DFT results

At the DFT (r2SCAN) level, Ge1 O3 Sr2 (space group P21/c) shows a calculated band gap of 3.02 eV. At the DFT (r2SCAN) level, Nb1 O4 Rh1 (space group P21212) shows a calculated band gap of 1.33 eV. According to DFT (r2SCAN), MgAl2S4 (space group Pna21) has a calculated band gap of 4.10 eV. Measurements on MgAl2S4 (Pnma) find a band gap of 4.14 eV (single crystal, 300 K, optical energy gap). According to hybrid DFT (HSE06), B4 F16 K1 Rb3 (space group P21/m) has a calculated band gap of 10.34 eV. According to hybrid DFT (HSE06), Ba2 O4 Re1 (space group I4/mmm) has a calculated band gap of 2.22 eV. According to r2SCAN+U, Ca4 Ni1 O5 (space group R-3m) has a calculated band gap of 3.71 eV. At the hybrid DFT (HSE06) level, LiGaAl2As2Se2 (space group P-4m2) shows a calculated band gap of 2.38 eV. At the hybrid DFT (HSE06) level, Ag1 Cs2 S4 V1 (space group Fddd) shows a calculated band gap of 2.46 eV. According to r2SCAN+rVV10, AsTeCl (space group F-43m) has a calculated band gap of 1.25 eV. According to DFT (r2SCAN), LaTiN2 (space group P4/nmm) has a calculated band gap of 0.00 eV. According to DFT (r2SCAN), H2 K2 O1 Zn1 (space group Cmcm) has a calculated band gap of 3.09 eV. According to r2SCAN+rVV10, As6 Ge3 S1 (space group P21/c) has a calculated band gap of 1.17 eV. At the hybrid DFT (HSE06) level, NaCa2CuS3 (space group R3m) shows a calculated band gap of 2.52 eV. At the r2SCAN+rVV10 level, Ge2 Mg1 Se5 (space group I4/mmm) shows a calculated band gap of 0.00 eV. According to r2SCAN+U, F6 Nb1 Zn1 (space group P-1) has a calculated band gap of 2.94 eV. According to DFT-PBEsol, Co3 Pd2 V1 (space group C2/m) has a calculated band gap of 0.00 eV. According to hybrid DFT (HSE06), Au2 Bi2 Cd1 Cs2 (space group I4/mmm) has a calculated band gap of 0.00 eV. According to hybrid DFT (HSE06), Al1 F7 Sn1 (space group Imma) has a calculated band gap of 7.41 eV. According to r2SCANh, Bi2 Cs1 Cu1 S4 (space group Cmc21) has a calculated band gap of 1.27 eV. At the an optimally tuned hybrid with spin-orbit coupling level, BaLu2S4 (space group Pnma) shows a calculated band gap of 3.20 eV. At the DFT (r2SCAN) level, Hf1 N2 Zn1 (space group Pca21) shows a calculated band gap of 1.77 eV. At the r2SCAN+U level, Ni3 O4 Zn1 (space group I4/mmm) shows a calculated band gap of 2.55 eV. According to DFT (r2SCAN), Be2 Mg1 V1 (space group P3m1) has a calculated band gap of 0.00 eV. At the DFT (r2SCAN) level, Cs1 F2 Hg1 (space group I-4m2) shows a calculated band gap of 0.49 eV. According to DFT (r2SCAN), Cu2 O4 Y1 (space group C2/c) has a calculated band gap of 0.41 eV. At the r2SCAN+rVV10 level, Sn6 Sr1 (space group R-3m) shows a calculated band gap of 0.00 eV. According to DFT (r2SCAN), Al1 Mo3 O6 (space group P-62m) has a calculated band gap of 0.00 eV. According to r2SCAN+rVV10, Rh1 S4 V1 (space group P-1) has a calculated band gap of 0.00 eV. According to optB86b-vdW, Cu2 Ge1 S6 Sb2 (space group Cc) (non-spin-polarized) has a calculated band gap of 0.81 eV. According to DFT (r2SCAN), Cu4ZnO3 (space group P1) has a calculated band gap of 0.35 eV. According to r2SCAN+rVV10, Au2 C1 Mo1 O6 (space group P42/nnm) has a calculated band gap of 2.63 eV. At the r2SCAN+rVV10 level, ScAs3Se6 (space group Cm) shows a calculated band gap of 0.97 eV.